HfSiO4 (F-43m) by RPBE -> softest optical mode frequency at q = 0 (negative if unstable) 27.80 1/cm
cubic H2Lu, +1.5% biaxial strain in the (110) plane by vdW-DF-cx (remark: without LO-TO splitting) -> maximum zone-center phonon frequency (no LO-TO splitting) 1214 1/cm [experiment: unstrained H2Lu (Fm-3m): highest zone-centre phonon = 1200 cm⁻¹ (powder, Raman spectroscopy)]
Sc6NiTe2 (P-62m), -1.6% uniaxial strain along [11-20] by PET-OMat-S (machine-learned potential) -> volume 21.7 Å³ per atom
Ga2Te2ClI, sheet, +3% biaxial strain in its plane by GGA-PBEsol -> harmonic average of the effective mass of holes over crystal directions 0.399 m_e, E_strained − E_unstrained 8.729 meV/atom, mean normal membrane stress (tension positive) 1.217 N/m
Sc3InN4 (C2/m) by GGA-PBE -> me* 0.49 m_e
h-BN (P6_3/mmc, hexagonal), -0.75% biaxial strain in the (0001) plane by DFT-LDA (remark: without LO-TO splitting) -> maximum zone-center phonon frequency (no LO-TO splitting) 1439 1/cm [experiment: unstrained BN (hexagonal, AA' stacking, P63/mmc): highest zone-centre phonon = 1367 cm⁻¹ (infrared spectroscopy)]
TaNbCo4 (P-6m2) by PET-OMat-S (machine-learned potential) -> ΔEf -0.18 eV per atom
MnPd4 (I4/mmm, tetragonal) by GGA-PBE -> volume 15.2 Å³ per atom
LiAgB2C2 (P-3m1) by PET-OMat-S (machine-learned potential) -> softest optical mode frequency at q = 0 (negative if unstable) -70.86 1/cm
C6NbTa4W (P3m1, trigonal) by PET-OMAD-S (machine-learned potential) (remark: without LO-TO splitting) -> maximum zone-center phonon frequency (no LO-TO splitting) 704 1/cm
TaSnPt2Te8 (P2/m), +1.5% biaxial strain in the (001) plane, other dimensions held by vdW-DF-cx -> calculated electronic band gap 0.00 eV
BeCdP4Si2 (I-4, tetragonal), at 16 GPa by GGA-PBE -> softest optical mode frequency at q = 0 (negative if unstable) 76.88 1/cm
Ti (P6/mmm) by PET-OMat-S (machine-learned potential) -> Hill-averaged shear modulus GH 62.95 GPa, E_VRH 157.6 GPa, energy with respect to the hexagonal close-packed structure -5.52 meV/atom, ν_VRH 0.252, longitudinal sound speed in the polycrystalline material 6.400 km s⁻¹, shear sound speed (polycrystalline) 3.685 km s⁻¹ [experiment: shear modulus = 60 GPa (polycrystal, resonant ultrasound), Young's modulus = 152 GPa (polycrystal, resonant ultrasound); Ti (P63/mmc): longitudinal speed of sound = 6100 m/s (298 K), transverse speed of sound = 3.12 km/s (commercially pure); Ti (hcp, P63/mmc): Poisson's ratio = 0.34]
ordered Sn0.125Si0.375Ge0.5 (P-43m, cubic) by B3PW91 -> calculated minimum vertical band gap 1.468 eV
ordered Sc0.25In0.25Al0.25Ga0.25N (Imma, orthorhombic), -0.8% biaxial strain in the (010) plane by r2SCAN meta-GGA -> calculated minimum vertical band gap 2.640 eV
O6Pb2SnTi (P4/mmm, tetragonal), P4/mmm order with 67% unlike pairs by PET-MAD-S 1.6 (machine-learned potential) -> volume 12.9 Å³ per atom
B3COs2 (Pmn2_1, orthorhombic) by r2SCAN meta-GGA -> calculated electronic band gap 0.00 eV
NbW (Pm-3m, cubic), at 4 GPa by GGA-PBE -> B0 252 GPa
CuRh2O4 (Fd-3m), at 9 GPa by GGA-PBEsol -> volume 10.4 Å³ per atom [experiment: CuRh2O4 (I41/amd) at ambient pressure: volume = 10.76 Å³/atom (295 K, diffraction)]
F4Pb (I4/mmm, tetragonal) by GW (G0W0 from PBE) -> calculated minimum vertical band gap 4.014 eV
InGa3As4 (P-43m), -2.4% biaxial strain in the (001) plane by HSE06+D3(BJ)-ATM (remark: doubtful: it includes the strain energy of another functional's geometry) -> E_strained − E_unstrained 3.325 meV/atom
ordered Hf0.5Zr0.5N (Pmmn, orthorhombic) by vdW-DF-C09 -> electronic DOS in a window of about ±0.2 eV centered on the Fermi energy 0.234 states/eV per atom
Cd3B2Pb3C2 (P-6m2), on the lattice of Cd3B2Sn3C2 by DFT-LDA -> electronic DOS in a window of about ±0.2 eV centered on the Fermi energy 0.385 states/eV per atom
AsGa3P2 (P3m1, trigonal) by GGA-PBE -> density 4.400 g/cm³, mean distance to the closest neighbouring atom 2.398 angstrom, a-axis lattice constant 3.948 angstrom, unit-cell parameter c 9.675 angstrom, avg. NN distance at the Ga site (4 neighbors) 2.418 angstrom